Calculated properties

SrCeI₄ (space group C2/c, #15) / r2SCAN+U / average phonon frequency of the Sr atoms 83 cm-1 / average phonon frequency of the Ce atoms 93 cm-1 / average phonon frequency of the I atoms 73 cm-1
MoF₅ (space group C2/m, #12) / r2SCAN+U+rVV10 / average phonon frequency of the Mo atoms 272 cm-1 / average phonon frequency of the F atoms 317 cm-1
Mn₂VSe₆ (space group C2/m, #12) / r2SCAN+rVV10 / average phonon frequency of the Mn atoms 212 cm-1 / average phonon frequency of the V atoms 166 cm-1 / average phonon frequency of the Se atoms 143 cm-1
PdRhF6 (space group R-3) / r²SCAN / average phonon frequency of the Pd atoms 206 cm-1 / average phonon frequency of the Rh atoms 256 cm-1 / average phonon frequency of the F atoms 318 cm-1
Bi₂SbSe₃ (space group P3̄m1, #164) / r2SCAN+rVV10 / first moment of the normalized phonon density of states 102 cm-1 / Debye temperature from the first moment of the phonon density of states 196 K / largest gap in the vibrational density of states (VDOS) 0 cm-1 / ZPVE 19.0 meV per atom / specific heat at constant volume at 298 K 0.188 J/g·K
shandite Co₃Sn₂S₂ / r²SCAN / first moment of the normalized phonon density of states 212 cm-1 / Debye temperature from the first moment of the phonon density of states 407 K / largest gap in the vibrational density of states (VDOS) 45 cm-1 / ZPVE 39.4 meV per atom / specific heat at constant volume at 298 K 0.329 J/g·K
ScAlWO6 (space group P-31c) / r²SCAN / average phonon frequency of the Sc atoms 243 cm-1 / average phonon frequency of the Al atoms 407 cm-1 / average phonon frequency of the W atoms 186 cm-1 / average phonon frequency of the O atoms 482 cm-1
3R-TaSe2 (space group R3m) / r2SCAN+rVV10 / first moment of the normalized phonon density of states 163 cm-1 / Debye temperature from the first moment of the phonon density of states 312 K / largest gap in the vibrational density of states (VDOS) 13 cm-1 / ZPVE 30.2 meV per atom / specific heat at constant volume at 298 K 0.208 J/g·K; vs measured: TaSe2 (1T, commensurate CDW (star-of-David), triclinic AC stacking, P-1): Debye temperature 206 K (single crystal, calorimetric, specific heat)